Compound, Space group, lab value, Theory, Volume [Å³/atom]
wurtzite zinc telluride, -, volume 27.59 Å³/atom (diffraction), r2SCAN, 28.6
tetragonal CdCu₂Zr₂, No. 127, -, r2SCAN, 17.9
tetragonal MgBaK₃Si, No. 129, -, PBEsol, 48.8
rhombohedral NaSbB₂O₆, No. 167, -, r2SCAN, 10.9
cubic AlBaNaF₆, No. 216, AlBaNaF6 (Pna21): volume 13.93 Å³/atom (diffraction), r2SCAN, 14.5
Wadsley–Roth titanium niobate, -, -, r2SCAN, 13.4
ZnSc2S4, Fd-3m, -, r2SCAN, 20.6
SrCrO3, P4/mmm, -, r²SCAN+rVV10, 11.0
monoclinic PdAgRb₃O₄, No. 12, -, r2SCAN, 19.5
tetragonal Cs₃BiBr₆ (cesium hexabromobismuthate(III)), No. 84, -, r²SCAN+rVV10, 38.4
Sc2HgH2, I4/mmm, -, PBEsol, 13.4
tetragonal AuSrSi₃, No. 107, -, r2SCAN, 19.4
monoclinic KSbS₂, No. 15, -, r2SCAN, 29.9
hexagonal SnSc₂Te, No. 187, -, r2SCAN, 26.3
hexagonal Pb₃NiY₅, No. 193, -, r2SCAN, 27.0
K2CoPt3Te6, P-3m1, -, r²SCAN+rVV10, 28.0
orthorhombic Ca₆SiN₂Se, No. 44, -, HSE06, 21.7
GaTa₂C MAX phase, No. 194, -, r2SCAN, 14.2
alpha-TeI, P-1, volume 38.50 Å³/atom (diffraction), r²SCAN+D4, 39.9
orthorhombic P₂O₃ (phosphorus(III) oxide), No. 43, P2O3 (P21/m): volume 16.60 Å³/atom (diffraction), HSE06, 18.6
rhombohedral Ti₂Zr₃Ba₅O₁₅, No. 166, -, r2SCAN, 14.0
sodalite-type Al₆Cd₄O₁₂S, -, -, r2SCAN, 15.0
trigonal Zn₂SrAs₂, No. 164, -, r2SCAN, 22.4
orthorhombic CuRb₂Sb, No. 63, -, HSE06, 36.9